At the rev-vdW-DF2 level, pilsenite (Bi4Te3) (R-3m) shows a volume of 34.7 Å³ per atom. When it is measured, the volume is 34.22 Å³/atom (diffraction).

At the DFT (r2SCAN) level, LaAgO3 (#62) shows a volume of 14.2 Å³ per atom.